Calculated properties

In2Al5Sb4As3 (space group R3m), at 1 GPa by GW (G0W0 from PBEsol) => calculated band gap 1.1 eV
Cu2InAlS4 (space group I-42m) by HSE06 => calculated band gap 1.8 eV
Pb2GeSn (space group R-3m) by vdW-DF-C09 => density of states within about 0.2 eV of the Fermi level 0.211 states/eV per atom
TaCu (space group P4/mmm) by r2SCAN => density of states within about 0.2 eV of the Fermi level 0.820 states/eV per atom, mean Fermi velocity 5.205 10⁵ m/s, Drude plasma energy (mean over directions) 6.946 eV, Drude plasma energy (in the basal plane) 7.796 eV, Drude plasma energy (along c) 4.817 eV, resistivity times mean free path, ρλ (mean over directions) 6.551 10⁻¹⁶ Ω m²
V4C3 (space group C2/m) by HSE06 => elastic Debye temperature 779.4 K
Cu2InGaS4 (space group I-4), +1.5% uniaxial strain parallel to [110] by PET-OMAD-S (machine-learned potential) (remark: without LO-TO splitting) => highest zone-center phonon 331 cm-1
La4CuIn3 (space group Pmm2), +1% uniaxial strain parallel to [010] by PBEsol (remark: without LO-TO splitting) => highest zone-center phonon 171 cm-1
MgSnZn2Te4 (space group I-4), lattice fixed to that of CdSnZn2Te4 by PBEsol => lowest optical phonon at the zone centre (negative if imaginary) 30.20 cm⁻¹
Al2STeSe (space group Cc) by HSE06 => calculated band gap 3.4 eV
PtRhAl2 (space group Fm-3m) by r2SCAN => density 10.59 g/cm³, mean distance to the nearest neighbour 2.617 Å, lattice constant a 6.043 Å, mean distance from the Rh site to its 8 nearest neighbours 2.617 Å
V4Au (space group I4/m), lattice fixed to that of Ta4Au by r2SCAN (remark: without LO-TO splitting) => highest zone-center phonon 199 cm-1
MgHgO2 (space group R-3m) by PBEsol => lowest optical phonon at the zone centre (negative if imaginary) 133.6 cm⁻¹, mean electronic relative permittivity 5.294, mean lattice thermal conductivity at 300 K 20.92 W/(m K), lattice thermal conductivity across the c axis at 300 K 17.30 W/(m K), lattice thermal conductivity along the c axis at 300 K 28.14 W/(m K), mean lattice thermal conductivity at 300 K with a single isotope of each element 21.39 W/(m K)
MnPb (space group P213) by HSE06 (remark: without LO-TO splitting) => highest zone-center phonon 136 cm-1
B2 RhAl (space group Pm-3m) by PBEsol+DMFT => largest lasting moment of a d shell in the paramagnet 0.043 μB, largest instantaneous moment of a d shell 1.120 μB, mass enhancement of the quasiparticles 1.073
Y2Si2S7 (space group C2/m) by r2SCAN => calculated band gap 1.8 eV
Ba4Zr3O10 (space group I4/mmm) by mTASK => calculated smallest direct gap 4.734 eV
Bi3InS6 (space group R3m) by rVV10 => bulk modulus 39 GPa
Sc2SeS (space group R-3m) by PET-OMat-S (machine-learned potential) (remark: without LO-TO splitting) => highest zone-center phonon 337 cm-1
CdZn3O4 (space group P-4m2), -1% uniaxial strain parallel to [001] by MACE-MPA-0 (machine-learned potential) => volume 13 Å³/atom
ScZn2Sb (space group I4/mmm), lattice fixed to that of ScAu2Sb by HISS => calculated band gap 0.0 eV
ZrGe2 (space group Cmcm) by r2SCAN => lowest optical phonon at the zone centre (negative if imaginary) 98.85 cm⁻¹
Rb2BeO2 (space group Ibam) by HSE06 => electron effective mass 0.47 m_e
Co10TiAl (space group Imm2) by r2SCAN (remark: doubtful) => magnetic moment 1.3 μB/atom
Cs2TaSI5 (space group I4mm) by PBEsol => volume 40 Å³/atom
CdTe, at 2 GPa by PBEsol (remark: without LO-TO splitting) => highest zone-center phonon 153 cm-1 [expt.: CdTe (F-43m) at ambient pressure: highest zone-centre phonon 141 cm⁻¹ (Raman scattering)]
YAgOSe (space group P4/nmm) by PBEsol => formation energy -2.0 eV/atom
InGa3N4 (space group Amm2) by DD-r²SCANH => calculated band gap 2.0 eV [expt.: In0.25Ga0.75N (alloy, wurtzite, P63mc): band gap 2.71 eV (film, spectroscopic ellipsometry)]
GaAl3N3As (space group P3m1), lattice fixed to that of GaAl3N3Sb by HSE06 => density of states within about 0.2 eV of the Fermi level 0.088 states/eV per atom
Sr2InO3H (space group I4mm) by r2SCAN => lowest optical phonon at the zone centre (negative if imaginary) -53.49 cm⁻¹, mean electronic relative permittivity 3.773, long-wavelength refractive index (mean over directions) 1.942, birefringence (extraordinary less ordinary index) 0.014
Sr3Ta2O8 (space group R-3m) by r2SCAN => density 6.114 g/cm³, mean distance to the nearest neighbour 1.987 Å, lattice constant a 5.939 Å, lattice constant c 20.08 Å, mean distance from the Sr site to its first shell of neighbours 2.544 Å
Ti2VGe6 (space group C222) by AM05 => formation energy -0.5 eV/atom
Hg2Zn3Se4Te (space group R3m), biaxially strained by +1% in the (0001) plane by SevenNet-l3i5+D3(BJ) (machine-learned potential) => volume 27 Å³/atom